an estimate of Ce³⁺'s light (r²SCAN+U ΔSCF and a learned potential's force constants, scaled to measurement) predicts that Y$_{2}$SiO$_{4}$(CO$_{3}$) [P$\bar{1}$] has an estimated energy of Ce³⁺'s 5d-4f emission of 3.37 eV.
an estimate of Ce³⁺'s light (PBEsol ΔSCF and a learned potential's force constants, scaled to measurement) predicts that NaGdS$_{2}$ [R$\bar{3}$m] has an estimated energy of Ce³⁺'s 5d-4f emission of 2.40 eV.
an estimate of Ce³⁺'s light (r²SCAN+U ΔSCF and a learned potential's force constants, scaled to measurement) gives Gd2ZrO5 [P21/c] an estimated energy of Ce³⁺'s 5d-4f emission of 2.54 eV.
an estimate of Ce³⁺'s light (PBEsol ΔSCF and a learned potential's force constants, scaled to measurement) predicts that Ca$_{2}$SiSe$_{4}$ [Pnma] has an estimated energy of Ce³⁺'s 5d-4f emission of 2.36 eV.